Calculated properties

WSSe, nanosheet, double layer, interlayer rotation 180°, S at the W top site by PBE (remark: doubtful) -> valence band maximum below the vacuum level 4.2 eV
BaSrZrSnO6 in Pmmm, 1 + 1 superlattice by rigid-ion Morse (force field) -> arithmetic mean of the Voigt and Reuss shear moduli 95.19 GPa, modulus of elasticity (Hill average) 239.9 GPa, max. Γ phonon freq. (computed cell) 877.2 cm⁻¹, Poisson's ratio from the Hill-averaged bulk and shear moduli 0.260, longitudinal sound velocity v_l (polycrystalline) 6.867 km/s, transverse wave speed c_T in a polycrystalline solid 3.912 km/s
BiAlGaSb in P3m1, superlattice with 2/2 periodicity by PET-OMat-S (machine-learned potential) -> average volume per atom 32 A^3/atom
NiMnFe₂B₄ in Pm, superlattice with 1/1 periodicity by PBEsol -> ρ 7.087 g cm⁻³, mean nearest-neighbour distance 1.950 Å, length of lattice vector a 3.988 Å, unit cell dimension b 2.960 Å, c 5.331 Å, angle β between the conventional lattice vectors a and c 90.36 °
CoBr₂, nanosheet, 2L, parallel, top-layer Br over bottom-layer Co by rev-vdW-DF2 -> length of lattice vector a 3.681 Å, mean nearest-neighbour distance 2.567 Å, height difference Δz between the highest and lowest atoms 8.994 Å, distance between the centres of the two layers 6.114 Å
Bi₂Se₂Te, nanosheet by PBE+D3(BJ) -> electron affinity 4.7 eV
PtSnSe₂S₂ in P2/m, superlattice with 4/4 periodicity by rev-vdW-DF2 -> average volume per atom 22 A^3/atom
MgAg₂Sc in Fm3̄m by PET-OMAD-S (machine-learned potential) -> average volume per atom 18 A^3/atom
2H delafossite GaCuO₂ by PBEsol -> formation energy from the elements -1.4 eV atom⁻¹
AlInGa2N2As2 in Pc, 2 + 2 superlattice by MACE-MPA-0 (machine-learned potential) -> bulk modulus K 75 GPa
Hf3ZrSiCN2 in Pm, 1 + 1 superlattice by PET-MAD-S 1.6 (machine-learned potential) -> arithmetic mean of the Voigt and Reuss shear moduli 113.9 GPa, modulus of elasticity (Hill average) 286.2 GPa, max. Γ phonon freq. (computed cell) 552.4 cm⁻¹, Poisson's ratio from the Hill-averaged bulk and shear moduli 0.256, longitudinal sound velocity v_l (polycrystalline) 5.761 km/s, transverse wave speed c_T in a polycrystalline solid 3.299 km/s
Li2TaNbO6 in R3 by PBE (remark: doubtful) -> electron band mass 1.43 m0
CoRhCr₂ in Fm3̄m by PBE -> density of states within about 0.4 eV of the Fermi energy 1.133 states/eV per atom, electron spin polarization in an energy window around E_F 68.69 %, maximum local spin moment 1.954 μB
PbCdCs₂Br₆ in P4/mmm, superlattice with 1/1 periodicity by r2SCAN -> ρ 4.634 g cm⁻³, mean nearest-neighbour distance 3.039 Å, length of lattice vector a 5.801 Å, c 11.34 Å, mean bond length at the Pb site for 6-fold coordination 2.932 Å, mean bond length at the Cd site for 6-fold coordination 2.825 Å
CrW₂NbP₂ in P4mm by PBE -> average volume per atom 15 A^3/atom
GaAlPt₂Hf₄ in Pmmm, superlattice with 1/1 periodicity by LDA -> density of states within about 0.4 eV of the Fermi energy 0.840 states/eV per atom
TaYSi₂ in Pmc2₁ by r2SCAN -> density of states within about 0.4 eV of the Fermi energy 0.301 states/eV per atom
WS2, sheet, two layers, turned 180°, S over S by LDA -> bilayer binding energy 0.082 J/m2
Zn₂MgCdSe₂S₂ in P3m1, superlattice with 4/4 periodicity by PBE+D3(BJ) (remark: doubtful: it includes the strain energy of another functional's geometry) -> formation energy from the elements -0.9 eV atom⁻¹
CrFeTe2 in Pmma, 1 + 1 superlattice by PBEsol (remark: not the ground state) -> density of states within about 0.4 eV of the Fermi energy 1.063 states/eV per atom, electron spin polarization in an energy window around E_F -28.74 %, maximum local spin moment 2.799 μB
CsCl-type MgLi by PBEsol -> theoretical electronic band gap 0.0 eV
AlScBi₂O₆ in R3m, superlattice with 1/1 periodicity by PBEsol -> average volume per atom 13 A^3/atom
MoGeSi in I4mm by PET-OMAD-S (machine-learned potential) -> average volume per atom 14 A^3/atom
Al₂Co₄TiTa in P4/mmm, superlattice with 2/2 periodicity by PBE -> density of states within about 0.4 eV of the Fermi energy 0.807 states/eV per atom, electron spin polarization in an energy window around E_F 0.75 %
HgPbTe₂, nanosheet, 2L, θ = 0°, Te-over-hollow registry by r2SCAN+D3(BJ) (remark: doubtful) -> valence band maximum below the vacuum level 5.3 eV
Ga4P2AsSb in Cm by GFN1-xTB (tight binding) -> arithmetic mean of the Voigt and Reuss shear moduli 31.28 GPa, modulus of elasticity (Hill average) 80.36 GPa
Sb₂Se₂Te, nanosheet, double layer, interlayer rotation 180°, Se at the Sb top site by LDA (remark: doubtful) -> valence band maximum below the vacuum level 4.7 eV
NiPdSTe in P3m1 by PBE -> density of states within about 0.4 eV of the Fermi energy 0.594 states/eV per atom
BiSnSbTe₄, nanosheet by PW91 -> theoretical direct band gap 0.876 eV
β-SrSi2 in I41/amd by PBE -> density of states within about 0.4 eV of the Fermi energy 0.305 states/eV per atom
Pb₂TlKI₆ in Amm2, superlattice with 1/1 periodicity by r2SCAN -> ρ 5.533 g cm⁻³, mean nearest-neighbour distance 3.288 Å, length of lattice vector a 11.91 Å, unit cell dimension b 4.668 Å, c 15.32 Å, mean bond length at the Tl site for 8-fold coordination 3.703 Å
rock-salt HfN in Fm3̄m by LDA -> average volume per atom 11 A^3/atom; vs experiment: volume = 11.53 Å³/atom (diffraction)